First-principles data

Task: estimate the DFT (PBEsol) result for ZnSnN2 (zinc tin nitride) (space group R3m).
Answer: atomic volume 14 Å3/atom

Q: What does SevenNet-l3i5 (machine-learned potential) give for wurtzite lithium chloride?
A: The atomic volume is 21 Å3/atom.
As measured, LiCl (Fm-3m) has a volume of 17.00 Å³/atom (diffraction).